DFT results

As measured, BN (F-43m) has a band gap of 6.4 eV (zincblende, 300 K, indirect). When zinc blende BN is calculated with G₀W₀@r²SCAN, the computed band gap by G0W0 is 6.61 eV.
When a dilute solid solution of vanadium in monoclinic Hf3ZrN (space group Cm) is calculated with r2SCAN meta-GGA, the heat of solution of V is 0.90 eV, the heat of solution of V at saturation is 0.90 eV and the change of volume by one atom of V is -6.0 Å³.
When neutral Va(Te) in triclinic Na4Ge2Te5 (space group P-1) (Te-rich) is calculated with r²SCAN+rVV10, the formation energy is 1.18 eV.
We ran r²SCAN+rVV10 on monoclinic Se2O5 (space group P2_1/c) and found that its density is 3.72 g/cm³, its energy above competing phases is 80 meV/atom and its cohesive energy is 3.38 eV/atom.
We ran r2SCAN meta-GGA on the (110) face of B20 CoSi (slab: large) and found that its adsorption energy of H2O by r2SCAN is -0.26 eV, its adsorption energy of NH3 by r2SCAN is -0.67 eV and its adsorption energy of H2O less that of NH3 by r2SCAN is 0.403 eV.
When monoclinic Mg2In4Sn2As8H (space group Cm) (no spin) is calculated with r2SCAN meta-GGA, the volume is 26.5 Å³ per atom.
In the lab, In3AlP4 (alloy, P63mc) shows a band gap of 2.05 eV (nanostructure, 300 K, cathodoluminescence). When In3AlP4 (space group I-42m) is calculated with HSE06 hybrid DFT, the computed least direct gap is 2.05 eV and the computed band gap with spin-orbit coupling is 2.01 eV.
When orthorhombic Ca2PN3 (space group Cmce) is calculated with r2SCAN meta-GGA, the formation energy is -1.33 eV per atom.
We ran r²SCAN+rVV10 on the (10-18) face of trigonal Sc3Cu2Ga (space group P-3m1) and found that its surface energy is 1.71 J/m².
When Na on Be's site in BeSnAsP (space group Cc) is calculated with the study of a defect (r²SCAN, against HSE06's band edges), the defect's formation energy in mid-gap, under the growth that favours it is 2.24 eV.
When monoclinic Mn7Si3O14 (space group P2_1) is calculated with r²SCAN+U, the bulk modulus is 114 GPa.
When the (211) face of cubic Y4As3 (space group I-43d) is calculated with r2SCAN meta-GGA (remark: on the second side of (211), next to Y), the barrier to splitting gaseous CH4 in r2SCAN is 0.454 eV, the barrier to splitting adsorbed CH4 in r2SCAN is 0.69 eV, the transition-state energy for splitting CH4 in r2SCAN is 0.45 eV and the energy of CH4's fragments side by side in r2SCAN is -1.31 eV.
We ran HSE06 hybrid DFT on monoclinic SbB3O6 (space group C2) and found that its computed least direct gap is 5.83 eV.
When cubic V6CoRh (space group Pm-3) is calculated with r2SCAN meta-GGA, the shear modulus is 114 GPa and the Young's modulus is 292 GPa.
As measured, Mg3As2 (Ia-3) has a volume of 23.43 Å³/atom (diffraction). When Mg3As2 (space group Ia-3) (no spin) is calculated with r2SCAN meta-GGA, the volume is 23.6 Å³ per atom.
We ran the study of a defect in HSE06 (with r²SCAN's lattice and size correction) on Na(i) in orthorhombic Tm2TiO5 (space group Pnma) (remark: 4f levels left out) and found that its defect's donor level by HSE06, below the conduction-band bottom is 0.77 eV and its defect's deepest level by HSE06, from the nearer band edge is 0.77 eV.